Calculated properties

1. Mg2CdO3 [Cmc21]: first-order quasi-harmonic phonons in HSE06 (with r²SCAN's k-mesh correction) HSE06 volume at 300 K including vibrational effects 13.22 Å^3/atom, degree of cancellation of the positive part of the thermal expansion by negative-γ phonon modes at 300 K with the HSE06 hybrid functional 13 %
2. orthorhombic LuAP: first-order quasi-harmonic phonons in HSE06 (with r²SCAN's k-mesh correction) HSE06 volume at 300 K including vibrational effects 10.05 Å^3/atom, degree of cancellation of the positive part of the thermal expansion by negative-γ phonon modes at 300 K with the HSE06 hybrid functional 0.00 %
3. ZrAl4C4 (zirconium aluminum carbide) [P-3m1]: hybrid HSE06, at 300 K with vibrations HSE06 volume at 300 K including vibrational effects 11.87 Å^3/atom
4. LaMg2P2 (lanthanum magnesium phosphide) [P-3m1]: first-order quasi-harmonic phonons in HSE06 (with r²SCAN's k-mesh correction) HSE06 volume at 300 K including vibrational effects 22.43 Å^3/atom, degree of cancellation of the positive part of the thermal expansion by negative-γ phonon modes at 300 K with the HSE06 hybrid functional 0.00 %
5. ordered MgSiAs1.5P0.5 [C2]: first-order quasi-harmonic phonons in HSE06 (with r²SCAN's k-mesh correction) HSE06 volume at 300 K including vibrational effects 22.86 Å^3/atom, degree of cancellation of the positive part of the thermal expansion by negative-γ phonon modes at 300 K with the HSE06 hybrid functional 28 %, linear thermal expansion coefficient along the a axis at 300 K (HSE06) -2.3 10⁻⁶/K, axial TEC (1/b)(db/dT) at 300 K from HSE06 9.1 10⁻⁶/K, coefficient of linear thermal expansion αc along c at 300 K calculated with the HSE06 hybrid functional 8.5 10⁻⁶/K, minimum principal thermal expansivity at 300 K calculated with HSE06 -5.1 10⁻⁶/K
6. Cu2InBSe4 [I-42m]: hybrid HSE06, at 300 K with vibrations HSE06 volume at 300 K including vibrational effects 20.80 Å^3/atom
7. LaYO2(O2) [Cm]: first-order quasi-harmonic phonons in HSE06 (with r²SCAN's k-mesh correction) HSE06 volume at 300 K including vibrational effects 14.23 Å^3/atom, degree of cancellation of the positive part of the thermal expansion by negative-γ phonon modes at 300 K with the HSE06 hybrid functional 0.00 %
8. chalcopyrite zinc germanium arsenide: first-order quasi-harmonic phonons in HSE06 (with r²SCAN's k-mesh correction) HSE06 volume at 300 K including vibrational effects 22.94 Å^3/atom, degree of cancellation of the positive part of the thermal expansion by negative-γ phonon modes at 300 K with the HSE06 hybrid functional 7 % [measured: volume = 22.40 Å³/atom (diffraction)]
9. Sc-Ir-Pd compound Sc4Ir2Pd [R-3m]: first-order quasi-harmonic phonons in HSE06 (with r²SCAN's k-mesh correction) HSE06 volume at 300 K including vibrational effects 19.03 Å^3/atom, degree of cancellation of the positive part of the thermal expansion by negative-γ phonon modes at 300 K with the HSE06 hybrid functional 0.00 %
10. ordered ZrGe0.25Si0.75 [P21/m]: first-order quasi-harmonic phonons in HSE06 (with r²SCAN's k-mesh correction) HSE06 volume at 300 K including vibrational effects 17.91 Å^3/atom, degree of cancellation of the positive part of the thermal expansion by negative-γ phonon modes at 300 K with the HSE06 hybrid functional 0.00 %
11. rock-salt strontium oxide: first-order quasi-harmonic phonons in HSE06 (with r²SCAN's k-mesh correction) HSE06 volume at 300 K including vibrational effects 17.36 Å^3/atom, degree of cancellation of the positive part of the thermal expansion by negative-γ phonon modes at 300 K with the HSE06 hybrid functional 0.00 % [measured: volume = 17.19 Å³/atom (298 K, diffraction)]
12. CaNdAl3O7 (calcium neodymium aluminum oxide) [Cmm2]: first-order quasi-harmonic phonons in HSE06 (with r²SCAN's k-mesh correction) HSE06 volume at 300 K including vibrational effects 12.99 Å^3/atom, degree of cancellation of the positive part of the thermal expansion by negative-γ phonon modes at 300 K with the HSE06 hybrid functional 1 %
13. ordered Mg0.25Zn0.75Te [I-42m]: first-order quasi-harmonic phonons in HSE06 (with r²SCAN's k-mesh correction) HSE06 volume at 300 K including vibrational effects 30.42 Å^3/atom, degree of cancellation of the positive part of the thermal expansion by negative-γ phonon modes at 300 K with the HSE06 hybrid functional 20 %
14. gadolinium aluminate perovskite [Pnma]: hybrid HSE06, at 300 K with vibrations HSE06 volume at 300 K including vibrational effects 10.47 Å^3/atom [measured: volume = 10.38 Å³/atom (295 K, diffraction)]
15. strontium thiogallate (SrGa2S4) [Cccm]: first-order quasi-harmonic phonons in HSE06 (with r²SCAN's k-mesh correction) HSE06 volume at 300 K including vibrational effects 24.37 Å^3/atom, degree of cancellation of the positive part of the thermal expansion by negative-γ phonon modes at 300 K with the HSE06 hybrid functional 0.00 %
16. Hf2ZrSi2 (hafnium zirconium silicide) [P4/mbm]: first-order quasi-harmonic phonons in HSE06 (with r²SCAN's k-mesh correction) HSE06 volume at 300 K including vibrational effects 18.39 Å^3/atom, degree of cancellation of the positive part of the thermal expansion by negative-γ phonon modes at 300 K with the HSE06 hybrid functional 0.00 %
17. Zr4GaC2 (zirconium gallium carbide) [Cmcm]: first-order quasi-harmonic phonons in HSE06 (with r²SCAN's k-mesh correction) HSE06 volume at 300 K including vibrational effects 16.47 Å^3/atom, degree of cancellation of the positive part of the thermal expansion by negative-γ phonon modes at 300 K with the HSE06 hybrid functional 0.00 %
18. kesterite Ag2ZnGeS4 [I-4]: first-order quasi-harmonic phonons in HSE06 (with r²SCAN's k-mesh correction) HSE06 volume at 300 K including vibrational effects 22.01 Å^3/atom, degree of cancellation of the positive part of the thermal expansion by negative-γ phonon modes at 300 K with the HSE06 hybrid functional 11 %
19. SrMg2N2 (strontium magnesium nitride) [P-3m1]: first-order quasi-harmonic phonons in HSE06 (with r²SCAN's k-mesh correction) HSE06 volume at 300 K including vibrational effects 14.46 Å^3/atom, degree of cancellation of the positive part of the thermal expansion by negative-γ phonon modes at 300 K with the HSE06 hybrid functional 0.00 %
20. HfZr2C2 (hafnium zirconium carbide) [C2/m]: first-order quasi-harmonic phonons in HSE06 (with r²SCAN's k-mesh correction) HSE06 volume at 300 K including vibrational effects 15.44 Å^3/atom, degree of cancellation of the positive part of the thermal expansion by negative-γ phonon modes at 300 K with the HSE06 hybrid functional 0.00 %
21. cadmium cyanamide (CdCN2) [R-3m]: first-order quasi-harmonic phonons in HSE06 (with r²SCAN's k-mesh correction) HSE06 volume at 300 K including vibrational effects 13.53 Å^3/atom, degree of cancellation of the positive part of the thermal expansion by negative-γ phonon modes at 300 K with the HSE06 hybrid functional 0.00 % [measured: volume = 13.10 Å³/atom (diffraction)]
22. BiSc3Te2 [Immm]: first-order quasi-harmonic phonons in HSE06 (with r²SCAN's k-mesh correction) HSE06 volume at 300 K including vibrational effects 26.02 Å^3/atom, degree of cancellation of the positive part of the thermal expansion by negative-γ phonon modes at 300 K with the HSE06 hybrid functional 1 %